DFT results

r2SCAN+U+rVV10 predicts that NiO7W2 in P1, No. 1 has a mass density of 8.01 g cm⁻³ and an E_hull (compound itself excluded from the hull) of 182 meV atom⁻¹.
r2SCAN+rVV10 gives AsHgLi in Pnma, No. 62 a mean atomic volume of 21.0 Å3/atom.
r2SCAN+rVV10 predicts that ScMo2Co3Ge3 in Imm2 has a compression modulus of 185 GPa.
Experimentally, CoTiO3 (R-3) has a volume of 10.27 Å³/atom (diffraction). r2SCAN+U gives CoTiO3 in R3c a mean atomic volume of 10.3 Å3/atom.